Within PBE, monoclinic ordered YSc1.5In0.5N3 [Cm] is found to have a calculated smallest direct gap of 0.636 eV.
As measured, unstrained GeBi4Te7 (P-3m1) has a band gap of 0.21 eV (powder, temperature dependence of resistivity in the intrinsic region). Within HSE06@PBE, trigonal GeBi4Te7 [P-3m1] (+1% biaxial strain parallel to (0001), zero out-of-plane strain) is found to have a calculated smallest direct gap of 0.638 eV.
Within HSE06@PBE, orthorhombic InGaAl4P6 [C222] (uniaxial strain ∥ [010]: -0.75%) is found to have a calculated smallest direct gap of 2.321 eV.
As measured, Al2SiO5 (P-1) has a band gap of 9.4 eV (kyanite, 300 K, normal-incidence specular reflectance). Within HSEsol, kyanite (Al2SiO5) is found to have a calculated smallest direct gap of 7.746 eV.
Within PBEsol+U, orthorhombic ordered Hf0.25Zr0.25Ti0.5O2 [C222] (-0.75% (001) biaxial strain) is found to have a calculated smallest direct gap of 2.686 eV.
orthorhombic ordered Sc0.75In0.25N [Cmmm] was studied in HSEsol, where its calculated smallest direct gap equals 1.808 eV.
orthorhombic ordered Sr0.5Ca0.5TiO3 [Cmcm] (+2% biaxial strain parallel to (001), zero out-of-plane strain) was studied in PBE0, where its calculated smallest direct gap equals 4.109 eV.
SiGe3C4 [P-43m] (+3% biaxial strain in the (111) plane, other dimensions held) was studied in HSE06@PBE, where its calculated smallest direct gap equals 2.355 eV.
tetragonal aluminum niobate [P-4m2] (at 20 GPa) was studied in PBE, where its calculated smallest direct gap equals 2.444 eV.
GeSi2O6 [C2] (+4.5% shear strain between [010] and [100]) was studied in PBE+D3(BJ), where its calculated smallest direct gap equals 4.830 eV.
Within HSE06, trigonal ZrPCl [P3m1] (+2.4% biaxial strain parallel to (0001), zero out-of-plane strain) is found to have a calculated smallest direct gap of 2.663 eV.
Within PBE+D3(BJ), trigonal GeSi5C6 [P3m1] (at 4 GPa) is found to have a calculated smallest direct gap of 3.124 eV.